Calculated properties

| crystal | symmetry | system | theory | remark | result | experiment |
|---|---|---|---|---|---|---|
| S5TaV | I4mm, no. 107 | - | SCAN | - | DOS near EF (about ±0.2 eV) 0.537 states/eV per atom | - |
| Hg2Li3O6Sb | C2/m, no. 12 | - | r²SCAN | - | effective mass of electrons 0.34 mₑ | - |
| ordered W0.75Mo0.25S2 | Pmm2, no. 25 | -3.6% biaxial strain in the (010) plane, other dimensions held | HSE06@PBE | - | theoretical energy band gap 1.34 eV | W0.75Mo0.25S2 (alloy, P63/mmc): band gap = 2.27 eV (1 layer, 300 K, scanning tunnelling spectroscopy) |
| Sr3Rh2S7 | I4/mmm | - | r²SCAN | - | DOS near EF (about ±0.4 eV) 0.470 states/eV per atom | - |
| LiNa3S4Zn2 | Imm2, no. 44 | - | HSE06@PBE | - | theoretical direct band gap 2.624 eV | - |
| ordered NaBr0.75Cl0.25 | Pm-3m, no. 221 | - | GGA-PBEsol | - | volume 25.1 A^3/atom | - |
| S8Sn3Ti | R-3m, no. 166 | +3% uniaxial strain along [11-20], other dimensions held | LDA | - | theoretical direct band gap 0.356 eV | - |
| 2H-CuInO2 | P63/mmc | +1.2% biaxial strain in the (0001) plane | GGA-PBE | - | lowest zone-centre optic mode frequency (negative when imaginary) 37.40 1/cm | - |
| B4Ta3V | Pm, no. 6 | - | GGA-PBE | - | ΔEf -0.79 eV per atom | - |
| Ge6Si5Zr | P3m1, no. 156 | - | r²SCAN | doubtful: it includes the strain energy of another functional's geometry | ΔEf 0.09 eV per atom | - |
| Ti3Ru2Al3 | Pmm2 | - | GGA-PBE | - | ΔEf -0.48 eV per atom | - |
| ordered InP0.8As0.2 | I-4m2, no. 119 | - | PBE+D4 | - | effective mass of electrons 0.03 mₑ | - |
| HfSnS2Se2 | P3m1 | - | LDA | - | theoretical energy band gap 0.55 eV | - |
| NbSbSe4 | Cmmm, no. 65 | - | LDA | - | DOS near EF (about ±0.2 eV) 0.374 states/eV per atom | - |
| Rh | - | - | GGA-PBEsol | - | DOS near EF (about ±0.2 eV) 1.354 states/eV per atom; mean carrier speed at the Fermi energy 5.901 10⁵ m/s | - |
| FeCoPtNi | Pmmm | -2% uniaxial strain along [010] | PET-OMat-S (machine-learned potential) | - | energy difference ΔE with respect to the unstrained lattice 2.077 meV atom⁻¹; uniaxial tensile stress (negative in compression) -2.622 GPa | - |
| Pd | - | -2% biaxial strain in the (110) plane | GGA-PBEsol | - | DOS near EF (about ±0.2 eV) 2.027 states/eV per atom; mean carrier speed at the Fermi energy 3.120 10⁵ m/s; energy difference ΔE with respect to the unstrained lattice 8.862 meV atom⁻¹; average in-plane normal stress (+ tensile, − compressive) -5.071 GPa | - |
| CdO2Pb | P4mm, no. 99 | - | HSE06 | - | theoretical direct band gap 2.865 eV | - |
| GaSi3 | Fm-3m, no. 225 | - | revPBE | doubtful: it includes the strain energy of another functional's geometry | ΔEf 0.48 eV per atom | - |
| ferroelectric LiNbO3 | R3c | - | LDA | - | theoretical direct band gap 3.475 eV | smallest direct gap = 4.3 eV (single crystal, 298 K, direct transition) |
| Ca3O6W | R-3, no. 148 | - | LDA | - | theoretical energy band gap 3.30 eV | Ca3O6W (P21/c): band gap = 3.6 eV (powder, diffuse reflectance) |
| Ba2ZrSnO6 | I4/mmm | on the lattice of Pb2ZrSnO6 | HSE06@PBE | - | theoretical direct band gap 6.345 eV | unstrained BaZr0.5Sn0.5O3 (alloy, Pm-3m): band gap = 4.2 eV (UV-vis diffuse reflectance at room temperature) |
| CaMn2O6Pr | Pmn2_1, no. 31 | - | PBE+U | - | ΔEf -2.75 eV per atom | - |
| Cu2NPPb | P4/mmm, no. 123 | at 6 GPa | GGA-PBE | - | volume 15.3 A^3/atom | - |
| SeSn3Te2 | P-3m1, no. 164 | -1.5% biaxial strain in the (0001) plane | r²SCAN | - | volume 29.9 A^3/atom | - |
| NbMoCo2Si2 | Pmn21 | - | MACE-MPA-0 (machine-learned potential) | - | incompressibility 245 GPa | - |
| Al2As4BGa | Cm, no. 8 | +1.6% uniaxial strain along [100] | GFN1-xTB (tight binding) | - | energy difference ΔE with respect to the unstrained lattice 1.495 meV atom⁻¹; uniaxial tensile stress (negative in compression) 1.509 GPa | - |
| B2CdCr2O7 | Pmn2_1, no. 31 | - | PBE+U | - | volume 10.3 A^3/atom | - |
| AlNbO4 | P-4m2 | - | GGA-PBE | - | volume 10.1 A^3/atom | - |
| CHf2O | R-3m, no. 166 | - | GGA-PBE | - | DOS near EF (about ±0.2 eV) 0.263 states/eV per atom; mean carrier speed at the Fermi energy 6.991 10⁵ m/s | - |
| AlLa5O9 | R3, no. 146 | - | GGA-PBEsol | - | volume 15.5 A^3/atom | - |
| simple cubic Ge | - | - | PET-OMAD-S (machine-learned potential) | - | incompressibility 71 GPa | Ge (diamond, Fd-3m): bulk modulus = 75 GPa (single crystal, adiabatic) |